* rutile GeO2 in P42/mnm, (100) surface, 8.9 Å film: HSE06@PBE computed lowest direct bandgap 3.943 eV; vs experiment: bulk GeO2 (rutile, P42/mnm): band gap 4.68 eV
* HfTiO4 in C2/m, (001) surface, 19.4 Å film: r2SCAN meta-GGA computed lowest direct bandgap 3.648 eV
* (010)-oriented Zn2MgSe3 surface in Imm2, orthorhombic, 18.3 Å film: HSE06@PBE computed lowest direct bandgap 2.860 eV
* monoclinic KO3Cl: DFT (PBEsol) computed lowest direct bandgap 5.436 eV; vs experiment: band gap 8.0 eV (reflection and photoemission yield spectra)
* (11-20)-oriented GaInNAs surface in P3m1, trigonal, 7.5 Å film: RPBE+D3 computed lowest direct bandgap 0.668 eV
* cuprite (dicopper oxide), (111) facet, 7.5 Å film: DFT (PBE) computed lowest direct bandgap 0.568 eV; vs experiment: bulk Cu2O (cuprite, Pn-3m): band gap 2.17 eV
* (110)-oriented beta-gallium(III) nitride surface, 6.4 Å film: PBE0@PBE computed lowest direct bandgap 3.567 eV; vs experiment: bulk GaN (zincblende, F-43m): band gap 3.3 eV (0 K, direct)
* Ge2STe in Cm, (010) surface, 9.9 Å film: HSE06@PBE computed lowest direct bandgap 1.062 eV